First-principles data

With r2SCAN, we obtain for Ga20SnP15Sb6 in Cm (remark: doubtful) a highest spin magnetic moment among all atomic sites of 0.056 Bohr magnetons. Calculations on the neutral point defect H_i in Mn in Cmcm (24-atom cell) with r2SCAN yield an average DOS within approximately ±0.4 eV of the Fermi level of 1.161 states/eV per atom. With r2SCAN, we obtain for the (110) facet of RhAu2Zn3 in P4/mmm (6.4 Å film) a work function Φ of 4.74 eV. With HSE06, we obtain for the (0001) facet of VSn2 in P6422 (4.9 Å film) an average DOS within approximately ±0.2 eV of the Fermi level of 0.451 states/eV per atom, a spin polarization P close to the Fermi level of -6.87 % and a highest spin magnetic moment among all atomic sites of 3.038 Bohr magnetons. With r2SCAN+SOC, we obtain for a neutral Sr-on-Ba antisite in Ba2SrAg6 in P-31m (27-atom cell, from the pure elements) (remark: doubtful: it includes the strain energy of another functional's geometry) an E_form of 0.05 eV. Calculations on the point defect O_N in Mn6FeGaN2 in Fm-3m (1 in 8) with PBEsol yield an average DOS within approximately ±0.4 eV of the Fermi level of 0.946 states/eV per atom, a spin polarization P close to the Fermi level of -5.31 %, a total spin magnetic moment of the cell of 2.352 Bohr magnetons and a highest spin magnetic moment among all atomic sites of 2.513 Bohr magnetons. With PBE0, we obtain for the point defect Se_S (site 2 of 3) in ordered GaTe0.625S0.375 in P3m1 (1 in 9) a calculated largest spacing between adjacent energy levels near the Fermi level of 1.378 eV and a calculated HOMO-LUMO gap of 1.378 eV. Calculations on CdS in P42/mnm with Stillinger-Weber (force field) yield a second-order elastic constant C44 of 32.01 GPa and a VRH Poisson's ratio of 0.283. When CdS (P63mc) is measured, the Poisson's ratio is 0.364 (isotropic average of measured elastic constants).